First-principles data

Within r2SCAN, AgAl (Pm, monoclinic) is found to have a V/N of 16.4 A^3/atom. Experiment gives AgAl (R-3m) a volume of 17.18 Å³/atom (diffraction). Ba3N (P6_3/mcm, hexagonal) was studied in AM05, where its density of states within about 0.2 eV of the Fermi energy equals 0.593 states/eV per atom. TaW3Si8 (I4/mmm, tetragonal) was studied in PBEsol, where its density of states within about 0.4 eV of the Fermi energy equals 0.230 states/eV per atom. CdSnAs2 (P3m1, trigonal) (at 2 GPa) was studied in LDA, where its calculated E_g equals 0.00 eV. In experiments on CdSnAs2 (chalcopyrite, I-42d) at ambient pressure, the band gap is 0.26 eV.